Computed values

When trigonal ordered Zn$_{0.25}$Cd$_{0.75}$Te (space group P3m1, trigonal) is calculated with LDA, the V/N is 31.8 Å^3/atom. We ran GFN1-xTB (tight binding) on orthorhombic SiC (carborundum) (space group Imm2, orthorhombic) (+2.25% biaxial strain in the (010) plane) and found that its V/N is 12.0 Å^3/atom. As measured, unstrained SiC (R3m) has a volume of 10.33 Å³/atom (diffraction). We ran r²SCAN on hexagonal Pt$_{3}$Pd$_{3}$GeSi$_{2}$ (space group P$\bar{6}$2m, hexagonal) and found that its V/N is 14.8 Å^3/atom. We ran r²SCAN on rhombohedral Sn$_{3}$SbO$_{4}$F$_{3}$ (space group R3, rhombohedral) and found that its V/N is 17.9 Å^3/atom. When rhombohedral CaY$_{2}$SnO$_{6}$ (space group R3, rhombohedral) (+1.5% biaxial strain in the (10-10) plane) is calculated with r²SCAN, the V/N is 14.1 Å^3/atom. When tetragonal PtSe (space group P4$_{2}$/mmc, tetragonal) is calculated with GGA-PBEsol, the V/N is 21.3 Å^3/atom. We ran r²SCAN on cubic MnAl (manganese aluminum) (space group Pm$\bar{3}$m, cubic) (-1.6% biaxial strain in the (110) plane) and found that its V/N is 13.6 Å^3/atom. When Ni3N (space group P6322) is calculated with GGA-PBEsol, the V/N is 9.5 Å^3/atom.